Computed values

1. orthorhombic ZrMoO6 (#25), -1% (100) biaxial strain: DFT (PBEsol) mean atomic volume 15.2 A^3/atom
2. PbCl2-type SnCl2, +4.5% (100) biaxial strain: vdW-DF mean atomic volume 30.7 A^3/atom [observed: unstrained SnCl2 (Pnma): volume = 26.49 Å³/atom (diffraction)]
3. Zn3Sc2O6 (R3m): DFT (PBEsol) formation enthalpy -2.39 eV/atom
4. trigonal AsAlNSb (#156), fixed InAlNSb cell: DFT (r2SCAN) electronic density of states near the Fermi level (within about 0.2 eV) 0.305 states/eV per atom
5. trigonal GeSi2 (#164), +3.6% (0001) biaxial strain, out-of-plane dimension fixed: MACE-MPA-0 (machine-learned potential) lowest zone-center optical phonon frequency (negative if imaginary) 80.60 1/cm
6. tetragonal Pb2Al (#139): DFT (LDA) electronic density of states near the Fermi level (within about 0.2 eV) 0.596 states/eV per atom
7. trigonal RuCo5 (#164): DFT (PBE) mean atomic volume 11.5 A^3/atom
8. tetragonal TaNiAl2 (#139), external pressure of 3 GPa: optB88-vdW mean atomic volume 14.7 A^3/atom
9. ordered YCI0.5Br0.5, two-dimensional (2D) nanosheet, uniaxial strain of -1.5% in the sheet plane, transverse to the shortest primitive vector: DFT (PBE) strain energy per atom 1.185 meV/atom, in-plane uniaxial stress (+ tensile, − compressive) -0.837 N/m
10. cubic BAl3N4 (#215), external pressure of 4 GPa: DFT (PBEsol) mean atomic volume 9.1 A^3/atom
11. cinnabar-type HgSe (P3221), +0.75% biaxial strain in the (0001) plane: PBE+D3(BJ) unit cell dimension a 4.312 Å, length of lattice vector c 9.710 Å, theoretical density 8.906 g/cm^3, avg. NN distance r_NN 2.551 Å, shortest Hg nearest-neighbour distance 2.551 Å, first-shell Hg bond distance (max.) 2.551 Å [observed: unstrained HgSe (cubic, F-43m): density = 8.21 g/cm³ (298 K)]
12. Fe2Co4InSi (R-3m): DFT (PBE) magnetic moment 1.34 μB per atom
13. tetragonal KCdSb (#129), uniaxially strained by -1.5% along [110]: DFT (r2SCAN) (remark: doubtful) lowest zone-center optical phonon frequency (negative if imaginary) 22.86 1/cm
14. trigonal Pd3AgCoIn (#156): DFT (LDA) electronic density of states near the Fermi level (within about 0.2 eV) 1.227 states/eV per atom, spin polarization near the Fermi level -71.93 %, largest local spin magnetic moment μ_spin 1.840 μB
15. Pb2LaNbO6 (Pmm2): HSE06@PBE computed smallest direct gap 3.133 eV
16. tetragonal ordered ZnS0.8Te0.2 (#119), +1.5% (001) biaxial strain: DFT (PBEsol) computed energy gap 1.13 eV
17. cubic Y2Mn2Se7 (#227): DFT (LDA) (remark: not the ground state) magnetic moment 0.57 μB per atom
18. tetragonal Ca2BiNbO6 (#87), fixed Sr2BiNbO6 cell: TPSS computed energy gap 2.24 eV
19. orthorhombic Fe3Co2Ni7 (#25), +3.6% (001) biaxial strain, out-of-plane dimension fixed: DFT (PBEsol) electronic density of states near the Fermi level (within about 0.4 eV) 0.883 states/eV per atom, spin polarization near the Fermi level -57.17 %, largest local spin magnetic moment μ_spin 2.911 μB, strain energy per atom 36.96 meV/atom, average in-plane stress (σ_xx + σ_yy)/2 (tensile > 0) 14.53 GPa
20. B4N3As (Pmm2): PBE+D4 electronic density of states near the Fermi level (within about 0.2 eV) 0.044 states/eV per atom
21. monoclinic Ba3Cd2As4 (#12), +0.5% (100) biaxial strain: DFT (PBE) mean atomic volume 30.8 A^3/atom [observed: unstrained Ba3Cd2As4 (C2/m): volume = 29.56 Å³/atom (296 K, diffraction)]
22. MgTi2O4 (Fd-3m), +1% biaxial strain in the (001) plane: MACE-MPA-0 (machine-learned potential) mean atomic volume 11.2 A^3/atom
23. tetragonal Au2Ga (#139): MACE-MPA-0 (machine-learned potential) (remark: doubtful: it relaxed to a cell whose proportions differ from the given one's by over 8%; without LO-TO splitting) highest-frequency Γ mode without LO–TO splitting 135 1/cm
24. EuAl2 (Fd-3m): SevenNet-0 (machine-learned potential) mean atomic volume 22.0 A^3/atom